First-principles data

When monoclinic LaBiH₂I₄ [C2/m, No. 12] is calculated with rVV10, the hole mass (harmonic mean over directions) is 1.213 m_e. We ran MEAM (force field) on B2 YPd and found that its shear modulus (Hill average) is 45.08 GPa, its Young's modulus (Hill average) is 118.6 GPa, its energy relative to the Cmcm structure is -219.8 meV/atom, its Poisson's ratio (Hill average) is 0.316, its longitudinal speed of sound in a polycrystal is 4.647 km/s and its transverse speed of sound in a polycrystal is 2.412 km/s. We ran AM05 on hexagonal Os₆BSi₂ [P6̄2m, No. 189] and found that its density of states within about 0.2 eV of the Fermi level is 0.636 states/eV per atom. We ran r2SCAN on diyttrium carbide electride (+1.5% biaxial strain in the (10-10) plane) and found that its lattice constant c is 18.64 Å, its density is 4.436 g/cm³, its mean distance to the nearest neighbour is 2.478 Å, its shortest distance from C to its first shell of neighbours is 2.478 Å, its longest distance from C to its first shell of neighbours is 2.505 Å and its strain normal to the (10-10) plane is -0.698 %. In experiments on unstrained Y2C (R-3m), a = 3.625, c = 17.964 Å (diffraction). When tetragonal HfPd₂In [P4/mmm, No. 123] (-0.75% uniaxial strain along [100]) is calculated with LDA, the calculated band gap is 0.00 eV. Measurements on unstrained HfPd2In (Heusler, Fm-3m) find a band gap of 0 eV (a metal, no gap). When cubic Sr₂CoVO₆ [Fm3̄m, No. 225] is calculated with HSE06, the volume is 10.8 Å³/atom. We ran r2SCAN on orthorhombic Cr₅Fe₃ [Cmmm, No. 65] (remark: doubtful) and found that its longitudinal speed of sound in a polycrystal is 5.754 km/s, its transverse speed of sound in a polycrystal is 3.661 km/s and its elastic Debye temperature is 519.0 K. We ran r2SCAN on orthorhombic AgCuHgGeSe₄ [Ama2, No. 40] (+1.2% uniaxial strain along [100]) and found that its longest distance from Hg to its first shell of neighbours is 2.722 Å and its mean transverse strain is -0.561 %. We ran MS1 on cubic Nb₂AlMo [Fm3̄m, No. 225] and found that its density of states within about 0.2 eV of the Fermi level is 1.035 states/eV per atom and its mean Fermi velocity is 3.075 10⁵ m/s. We ran r2SCAN on cubic chromium(III) chloride [Pm3̄m, No. 221] and found that its net moment is 0.75 μB/atom. Experimentally, CrCl3 (rhombohedral low-temperature phase, R-3) has a saturation moment per atom of 0.75 μB (in a saturating field, 2 K, magnetization). We ran MVS on monoclinic C₂H₁₂Al₂N₂ [P2₁/c, No. 14] and found that its calculated smallest direct gap is 5.201 eV. When Ga8TeSe4S3 [P3m1] is calculated with GW (G0W0@r2SCAN), the calculated smallest direct gap is 1.494 eV. When tetragonal Ta₃Pb [I4̄2m, No. 121] is calculated with r2SCAN, the elastic Debye temperature is 214.8 K. We ran RPA@PBEsol on orthorhombic dicobalt nitride [Pnnm, No. 58] (remark: doubtful: it includes the strain energy of another functional's geometry) and found that its energy of formation is 0.26 eV/atom. When rhombohedral InGaPSb [R3m, No. 160] is calculated with OFR2, the volume is 26.9 Å³/atom. We ran PET-OMat-S (machine-learned potential) on hexagonal Sc₂PSb [P6₃/mmc, No. 194] and found that its lowest optical phonon at the zone centre (negative if imaginary) is 75.55 cm⁻¹. We ran PBEsol on FeRh3Al2 [P4/mmm] (-2.4% biaxial strain in the (001) plane) and found that its volume is 12.8 Å³/atom. We ran PBEsol on hexagonal niobium monotelluride [P6₃/mmc, No. 194] and found that its density of states within about 0.4 eV of the Fermi level is 0.720 states/eV per atom. When Hf2MgSi2 [Immm] is calculated with SCAN+rVV10, the density of states within about 0.2 eV of the Fermi level is 0.291 states/eV per atom. When KCd4Bi3 [P4/mmm] is calculated with PBEsol, the elastic constant C33 is 41.05 GPa, the elastic constant C44 is 0.78 GPa and the Poisson's ratio (Hill average) is 0.458. We ran HSEsol on NiO [I4/mmm] (spins up-up-down) and found that its net moment is 0.33 μB/atom. We ran PBEsol+D3(BJ) on cubic copper(I) phosphide [Pm3̄m, No. 221] and found that its volume is 19.5 Å³/atom. When Cu3P (P63cm) is measured, the volume is 12.48 Å³/atom (diffraction). When monoclinic Ag₂ZnAlTe₄ [C2, No. 5] is calculated with OFR2, the density of states within about 0.4 eV of the Fermi level is 0.531 states/eV per atom. When rhombohedral Y₂Ta₂Rh₃ [R3̄m, No. 166] is calculated with r2SCAN, the density is 9.591 g/cm³, the mean distance to the nearest neighbour is 2.741 Å, the lattice constant a is 4.427 Å, the lattice constant c is 25.97 Å and the mean distance from the Ta site to its 7 nearest neighbours is 2.676 Å. When hexagonal CaPdP [P6₃/mmc, No. 194] (-1% biaxial strain in the (10-10) plane) is calculated with LDA, the density of states within about 0.2 eV of the Fermi level is 0.629 states/eV per atom. When orthorhombic Mn₃CuPtNi₇ [Pmmm, No. 47] is calculated with PBEsol, the volume is 11.3 Å³/atom. When Zr5Te4 [I4/m] (-4.5% biaxial strain in the (001) plane) is calculated with WC, the calculated band gap is 0.00 eV. When NaNbS2 [P-6m2] is calculated with WC, the calculated smallest direct gap is 1.514 eV. We ran optB88-vdW on tetragonal SrRuAs [P4/nmm, No. 129] and found that its calculated band gap is 0.00 eV. We ran rMGGAC on monoclinic Zr₄Te₅S [C2/m, No. 12] (+3% biaxial strain in the (010) plane) and found that its density of states within about 0.2 eV of the Fermi level is 0.330 states/eV per atom. When rhombohedral RbRhSe₂ [R3̄m, No. 166] is calculated with LDA, the mean electron mass is 0.25 m_e. We ran HSE06 on monoclinic Hg₃PI₃ [Pm, No. 6] (on the lattice of Hg3AsI3) and found that its mean electron mass is 0.13 m_e.